Computed values

According to hybrid DFT (HSE06), Ge substituting for Sb in ScTl2SbTe4 (space group P2/m) (1 in 4) has a calculated widest gap near the Fermi level of 0.412 eV and a calculated gap between filled and empty levels of 0.000 eV.

According to DD-r²SCANH, a neutral O vacancy (next to 3 Si and 1 Zn) in Zn2Si3O8 (space group C2/m) (39-atom cell) has a calculated widest gap near the Fermi level of 5.580 eV and a calculated gap between filled and empty levels of 5.580 eV.

According to HSEsol, Sn substituting for B in Mg3BN3 (space group P4/mmm) (1 in 4) has a calculated widest gap near the Fermi level of 0.448 eV, a calculated gap between filled and empty levels of 0.043 eV, a net spin moment of the cell of 0.998 μB and a largest spin moment on one atom of 0.153 μB.

According to vdW-DF, a substitutional silicon impurity at the vanadium site in alpha-copper(II) orthovanadate (space group P-1) (on 1 of 4 sublattice sites) (remark: doubtful: the moment doesn't fit the electron count, so bands are partly filled on this k-mesh) has a calculated widest gap near the Fermi level of 1.149 eV and a calculated gap between filled and empty levels of 0.000 eV. As measured, undoped Cu3V2O8 (P-1) has a band gap of 2.18 eV (powder, diffuse reflectance).

At the rev-vdW-DF2 level, Pb2PdCl6 (lead palladium chloride) (space group P2_1/c) shows a calculated widest gap near the Fermi level of 1.396 eV and a calculated gap between filled and empty levels of 1.396 eV.

According to DFT (r2SCAN), MoO8SiY2 (space group C2) has a calculated widest gap near the Fermi level of 2.625 eV and a calculated gap between filled and empty levels of 2.625 eV.

According to HSEsol, Zr substituting for V in HfV2O7 (space group Pa-3) (1 in 8) has a calculated widest gap near the Fermi level of 3.291 eV, a calculated gap between filled and empty levels of 0.591 eV, a net spin moment of the cell of 1 μB and a largest spin moment on one atom of 0.295 μB.

According to DFT (r2SCAN), In2AlAs3 (space group P63mc) has a calculated widest gap near the Fermi level of 0.715 eV and a calculated gap between filled and empty levels of 0.715 eV.